formula, symmetry, case, method, remark, result, experiment
ordered Mg0.4Cd0.6Te, "Cm, No. 8", -, GW (G₀W₀@PBEsol), -, theoretical maximum gap around the Fermi energy 1.916 eV; theoretical E_gap (HOMO-LUMO) 1.916 eV, "Mg0.4Cd0.6Te (alloy, F-43m): band gap 2.35 eV (film, 5 K)"
Ru2NiCuAl2, P4mm, "neutral Ru vacancy (next to 8 Al, 1 Ni and 5 Ru), 24-atom cell, from the pure elements", DFT-r2SCAN, -, energy of formation 1.36 eV, -
Ni-Cu compound Ni4Cu, "I4/m, No. 87", "(110) surface plane, 11.7 Å film", vdW-DF-cx, -, DOS near EF (about ±0.2 eV) 1.582 states/eV per atom; spin polarisation in the vicinity of the Fermi level -76.26 %; maximum site-projected spin moment 0.707 μ_B, -
Li2ZnSiS4, "I-4, No. 82", -, DFT-HSE06, -, theoretical smallest valence-to-conduction band gap at the same k-point 4.574 eV, -
Ta-Rh-Ga-Al compound Ta2Rh2GaAl, "Amm2, No. 38", -, DFT-r2SCAN, -, theoretical E_gap 0.00 eV, -
SnAt2, P63mc, "sheet, 3 layers", rVV10, -, electron effective mass 0.17 mₑ, -
A15 Mo3Si, Pm-3n, "Ni substituting for Si, 1 in 8", OFR2, doubtful: it includes the strain energy of another functional's geometry, substitution energy 1.04 eV, -
Zn3S2Te, "R3m, No. 160", "neutral O interstitial, 24-atom cell, from the pure elements", DFT-PBEsol, -, energy of formation -0.41 eV, -
Cu4Bi4Hf2O8SeS3, "Amm2, No. 38", -, DFT-PBEsol, doubtful: the cell and its end members may not have kept one structure, mixing enthalpy with respect to I4/mmm Cu2Bi2HfO4Se2 and I4/mmm Cu2Bi2HfO4S2 1.536 meV atom⁻¹, -
Y2InGaAl3N7, "Cm, No. 8", -, vdW-DF, doubtful: it includes the strain energy of another functional's geometry, formation enthalpy -1.15 eV per atom, -
TiCo2Al3, P4/mmm, "neutral Co vacancy, 24-atom cell", DFT-r2SCAN, -, DOS near EF (about ±0.4 eV) 0.573 states/eV per atom, -
1T-titanium diselenide, "P-3m1, No. 164", -, r2SCAN+D3(BJ), -, cell parameter a 3.533 Å; c-axis length 6.040 Å; density ρ 5.234 g/cm3; average nearest-neighbour interatomic distance 2.546 Å; average distance between Ti and its 6 nearest neighbours 2.546 Å, "a = 3.537, c = 6 Å (C6 (CdI2 type), 298 K), density 5.26 g/cm³ (hexagonal)"
molybdenum cobalt silicide (MoCo3Si4), "R3, No. 146", "neutral N interstitial, 32-atom cell", DFT-r2SCAN, -, DOS near EF (about ±0.4 eV) 0.640 states/eV per atom, -
YCd2SbO6, "R3, No. 146", -, GW (G₀W₀@HSE06), -, theoretical maximum gap around the Fermi energy 3.914 eV; theoretical E_gap (HOMO-LUMO) 3.914 eV, -
Mg2Ge, P-62m, "(10-10) surface, 6.2 Å film", DFT-r2SCAN, -, work function φ 3.96 eV, -
Au-Cu compound AuCu2, "I4/mmm, No. 139", "(110) surface plane, 4.3 Å film", HISS+SOC, -, theoretical E_gap 0.00 eV, -